Calculated properties

| compound | symmetry | case | functional | remark | result | lab value |
|---|---|---|---|---|---|---|
| PtPd | C2/m | (100) surface, 18.2 Å film | DFT (PBE) | - | ⟨d_NN⟩ 2.768 Å; film thickness t from the outermost nuclear positions 16.03 Å; shortest nearest-neighbor distance 2.757 Å | - |
| rock-salt TiC | Fm-3m | (001) surface, 10.7 Å film | DFT (r2SCAN) | - | γ_surf 1.8 J/m2 | TiC (Fm-3m): mean surface energy 1.19 J/m² (face) |
| rock-salt PbTe | Fm3̄m, #225 | neutral antisite Pb on the Te sublattice, calculated in a cell of 32 atoms | DFT (PBE) | - | calculated HOMO-LUMO energy gap ΔE_HL 0.000 eV | - |
| orthorhombic FeB₄ (010) surface | - | 7.9 Å thick film | WC | - | magnetic moment 0.1 Bohr magnetons per atom | - |
| Ge₃Si₃N₈ | C2, #5 | neutral Si vacancy (site 1 of 2), calculated in a cell of 28 atoms | PBEsol+D3(BJ) | - | calculated largest energy gap near the Fermi level 1.911 eV; calculated HOMO-LUMO energy gap ΔE_HL 0.000 eV | - |
| TiMoN₂ | P6̄m2, #187 | O at the N position, 1/18 substitution | DFT-LDA | - | substitutional energy -1.2 eV | - |
| SnSiGe2 | P-4m2 | neutral Sn vacancy, 32-atom cell, from the pure elements | DFT (PBEsol) | - | defect formation enthalpy ΔH_f 1.9 eV | - |
| GePtS₂Se₂ | - | Sb at the Se position in a sheet, 1/12 substitution | PET-OMat-S (machine-learned potential) | - | substitutional energy 0.9 eV | - |
| TaWMo (010) surface | Fmm2, #42 | 9.1 Å thick film | DFT (PBEsol) | - | ⟨d_NN⟩ 2.706 Å; film thickness t from the outermost nuclear positions 6.897 Å; shortest nearest-neighbor distance 2.676 Å | - |
| Cd2AsCl | P3m1 | - | DFT (PBE) | - | volume per atom 31 Å³/atom | - |
| TaSi₃C₂Ge₂ | Cm, #8 | - | DFT (PBEsol) | - | average DOS within approximately ±0.4 eV of the Fermi level 0.257 states/eV per atom | - |
| KNa₂Cl₃ | Immm, #71 | - | PET-OMat-S (machine-learned potential) | - | bulk elastic modulus 20 GPa | - |
| ScInN2 | I41/amd | Cd substituting for In, 25% Cd | DFT (PBEsol) | - | unit-cell parameter a 4.564 Å; lattice constant c 9.189 Å; ⟨d⟩ from the doped site to its 6 NNs 2.356 Å; per-atom volume change ΔV/V_0 0.360 % | - |
| Ni₅Ag₂ (100) surface | C2/m, #12 | 15.3 Å thick film | DFT (PBE) | - | magnetic moment 0.4 Bohr magnetons per atom | - |
| Cd2ZnTe3 | Pm | - | Stillinger-Weber (force field) | - | volume per atom 32 Å³/atom | - |
| In₂AlSb₃ (112̄0) surface | P3m1, #156 | 4.5 Å thick film | PET-OMat-S (machine-learned potential) | - | γ_surf 0.3 J/m2 | - |
| Sn₃Si₅ | P4̄3m, #215 | - | PET-OMat-S (machine-learned potential) | - | modulus of rigidity (Hill average) 38.02 GPa; VRH Young's modulus 94.32 GPa; maximum phonon frequency at Γ (simulation cell) 410.6 cm⁻¹; mixing enthalpy (reference states: Si and Sn, both in space group Fd3̄m) 148.5 meV/atom; ν_H 0.240; empirical Vickers hardness estimate 5.740 GPa | - |
| GaAl (100) surface | Cmmm, #65 | 10.1 Å thick film | DFT (PBEsol) | - | ⟨d_NN⟩ 2.863 Å; film thickness t from the outermost nuclear positions 8.348 Å; shortest nearest-neighbor distance 2.820 Å | - |
| α-Nb₂C | Pnma, #62 | - | DFT (r2SCAN) | - | average DOS within approximately ±0.4 eV of the Fermi level 0.364 states/eV per atom | - |
| orthorhombic PtGe | - | - | DFT (PBE) | doubtful: it includes the strain energy of another functional's geometry | ΔH_f -0.5 eV per atom | formation enthalpy -90.79 kJ/mol (direct synthesis calorimetry) |
| Pt₂Si₃ (0001) surface | P6₃/mmc, #194 | 18.0 Å thick film | rSCAN | doubtful: it includes the strain energy of another functional's geometry | γ_surf 1.2 J/m2 | - |
| cubic ReO3 | Pm-3m | neutral C interstitial, 32-atom cell | DFT (PBEsol) | - | max. displacement of host atoms 2.170 Å | - |
| InGa₃AlBP₆ | P1, #1 | - | DFT (r2SCAN) | - | average high-frequency dielectric constant 9.491; orientationally averaged refractive index in the long-wavelength limit 3.081 | - |
| Lu | P63/mmc | (0001) surface, 10.7 Å film | DFT-LDA | - | workfunction 3.6 eV | Lu (P63/mmc): work function 3.33 eV (polycrystal) |